First-principles data

Formula	Symmetry	Case	Method	Remark	Result	measured
alpha-MoSi2	I4/mmm	-2% biaxial strain in the (110) plane	CHGNet 0.3.0 (machine-learned potential)	-	volume 13.4 Å³ per atom	unstrained MoSi2 (I4/mmm): volume 13.42 Å³/atom (diffraction)
Ge₂As₂Te₅	P3̄m1, no. 164	at 1 GPa	rev-vdW-DF2	-	change in volume -2.162 %	-
PbSnGeSi	Pmm2, no. 25	+3% (001) biaxial strain, out-of-plane dimension fixed	PET-OMAD-S (machine-learned potential)	-	energy relative to the unstrained cell 15.78 meV/atom; mean in-plane stress, positive in tension 2.739 GPa	-
four-layer hexagonal RuBaO₃	-	-	DFT-PBEsol	-	volume 13.3 Å³ per atom	RuBaO3 (R-3m): volume 13.78 Å³/atom (diffraction)
Li-In compound LiIn	Fd3̄m, no. 227	-	PBEsol+SOC	-	density of states within about 0.2 eV of the Fermi level 0.225 states/eV per atom; mean Fermi velocity 5.727 10⁵ m/s	-
Hg₂ZnTe₃ (mercury zinc telluride)	Imm2, no. 44	under biaxial strain of +0.75% in the (010) plane	Stillinger-Weber (force field)	-	volume 32.1 Å³ per atom	-
raspite (PbWO4)	P21/c	+0.5% uniaxial strain along [100]	DFT-PBE	-	longest distance from W to its first shell of neighbours 2.265 Å; mean transverse strain -0.146 %	-
rutile HfO2	P42/mnm	-3% biaxial strain in the (001) plane	DFT (LDA)	-	energy relative to the unstrained cell 28.33 meV/atom; mean in-plane stress, positive in tension -12.88 GPa	-
BiMnS₃ (bismuth manganese sulfide)	C2/m, no. 12	under biaxial strain of +1.5% in the (010) plane	rev-vdW-DF2	-	computed smallest direct gap 0.697 eV	-
TiNaSSe	Pmm2, no. 25	under biaxial strain of +1% in the (001) plane	DFT (LDA)	-	magnetic moment 0.20 μB per atom	-
trigonal BaSi₂	P3̄m1, no. 164	-	DFT-PBE	without LO-TO splitting	highest zone-center phonon 390 cm⁻¹	BaSi2 (orthorhombic, Pnma): highest zone-centre phonon 486 cm⁻¹ (film, Raman microscopy)
ScGa2AlO6	R3	-1% biaxial strain in the (0001) plane	DFT-PBEsol	-	computed smallest direct gap 4.418 eV	-
Ni6SbTe2	I4mm	-	DFT-PBE	-	density of states within about 0.2 eV of the Fermi level 0.711 states/eV per atom	-
otavite (CdCO₃)	R3̄c, no. 167	under biaxial strain of -1.2% in the (101̄0) plane	DFT-PBE	-	lowest optical phonon at the zone centre (negative if imaginary) 91.33 cm⁻¹; mean electronic relative permittivity 3.328; long-wavelength refractive index (mean over directions) 1.824	unstrained CdCO3 (R-3c): refractive index 1.605 (at 589 nm, along c, tabulated mineral optical data)
cotunnite-type CaH2	Pnma	-	DFT-PBE	doubtful: the result may have an error that comes from the set-up or the analysis	electron effective mass 0.77 electron masses	-
LaLuO₃ (lanthanum lutetium oxide)	C2/m, no. 12	uniaxial strain ε = +1.5% along [010]	DFT-PBE	-	energy relative to the unstrained cell 0.852 meV/atom; uniaxial stress, positive in tension 1.367 GPa	-
SiGe	Pmna, no. 53	-	DFT (LDA)	-	volume 21.1 Å³ per atom	-
BiSeI	Pnma, no. 62	uniaxial strain ε = +1.6% along [010]	PBE+D3(BJ)	-	electron effective mass 0.27 electron masses	-
Nb₂Se₅ (niobium selenide)	I4/mmm, no. 139	-	SevenNet-0 (machine-learned potential)	-	elastic constant C44 7.36 GPa	-
rutile VO₂	-	-	RPBE	-	volume 10.2 Å³ per atom	volume 9.77 Å³/atom (diffraction)
MnTe (manganese telluride)	Fm3̄m, no. 225	under biaxial strain of +0.5% in the (111) plane	RPBE	not the ground state	volume 25.6 Å³ per atom	unstrained MnTe (P63/mmc): volume 25.08 Å³/atom (diffraction)
WGe₂ (tungsten germanide)	I4/mmm, no. 139	under biaxial strain of +1% in the (100) plane	DFT-PBEsol	-	lattice constant c 8.278 Å; density 12.04 g/cm³; mean distance to the nearest neighbour 2.691 Å; shortest distance from W to its first shell of neighbours 2.700 Å; longest distance from W to its first shell of neighbours 2.795 Å; strain normal to the (100) plane -0.657 %	WGe2 (β, MoSi2 type, I4/mmm): a = 3.32, c = 8.192 Å (synthesised at high pressure); unstrained WGe2 (MoSi2 type, I4/mmm): density 12.1 g/cm³ (X-ray density, Ge-rich limit of homogeneity range, X-ray powder diffraction)
MoVS₄ (molybdenum vanadium sulfide)	P6̄m2, no. 187	-	DFT-PBE	-	density of states within about 0.2 eV of the Fermi level 0.316 states/eV per atom; spin polarisation near the Fermi level -36.53 %; largest spin moment on one atom 0.648 μB	-
Mn-Fe-Co compound MnFe₅Co	Cm, no. 8	-	MEAM (force field)	-	lowest optical phonon at the zone centre (negative if imaginary) 134.6 cm⁻¹	-